DFT results

PET-OMat-S (machine-learned potential) run on monoclinic Co4HfZrSi4 in C2/m finished: isotropic shear modulus μ (Hill approximation) = 98.94 GPa, Hill-averaged Young's modulus = 250.8 GPa, Poisson's ratio (Hill) = 0.268, polycrystalline P-wave velocity = 6.395 km s⁻¹, transverse sound velocity v_t of the polycrystalline aggregate = 3.603 km s⁻¹, Debye temperature (elastic) = 501.7 K
PBEsol run on tetragonal LaScSb(100) surface in I4/mmm, 4.5 Å slab finished: mean nearest-neighbour (NN) spacing = 3.023 Å, vertical distance between the film's topmost and bottommost nuclei = 2.455 Å, smallest interatomic separation = 2.929 Å
PBE run on triclinic Li5TiP3 in P-1, neutral lithium self-interstitial, supercell size: 36 atoms (remark: doubtful: the moment doesn't fit the electron count, so bands are partly filled on this k-mesh) finished: computed widest band gap in the vicinity of the Fermi level = 0.674 eV, computed E_gap (HOMO-LUMO) = 0.000 eV
MACE-MPA-0 (machine-learned potential) run on α-aluminum finished: polycrystalline P-wave velocity = 6.599 km s⁻¹, transverse sound velocity v_t of the polycrystalline aggregate = 3.183 km s⁻¹, Debye temperature (elastic) = 418.7 K [experimental value: longitudinal speed of sound 6.35 km/s (ultrasonic), transverse speed of sound 3.143 km/s (direct shear wave propagation), Debye temperature 428 K (compiled low-temperature limit)]
PBE+D3(BJ) run on rhombohedral InAlO3 in R32 (remark: doubtful) finished: hole eff. mass (directional harmonic avg.) = 1.768 m₀
HSE06 run on tetragonal SrCaZrRuO6 in I-4 finished: maximum local spin moment = 1.173 Bohr magnetons
PBEsol run on BaTaO3 in Pm-3m finished: N(E) within ~0.4 eV of E_F = 0.229 states/eV per atom
r²SCAN+D3(BJ) run on monoclinic BiSb3Se3Te3 in Cm, isolated sheet, 2 monolayers finished: mean nearest-neighbour (NN) spacing = 2.888 Å, thickness between the outermost atoms = 17.56 Å, average spacing between neighboring layers = 10.13 Å